Benchmark for NaInW2O8 (P2/c)

Volume: calculated: the RPA on the volume (on PBEsol's orbitals) 12.29 Å³/atom; HSE06 12.42 Å³/atom; PBE0 12.41 Å³/atom; r2SCAN 12.34 Å³/atom; r2SCAN+rVV10 12.14 Å³/atom | experiment: 12.27 Å³/atom (diffraction)
Density: calculated: r2SCAN+rVV10 7.21 g/cm³; PBE0 7.06 g/cm³; r2SCAN 7.1 g/cm³; HSE06 7.06 g/cm³ | experiment: 7.13 g/cm³; 7.01 g/cm³ (single crystal)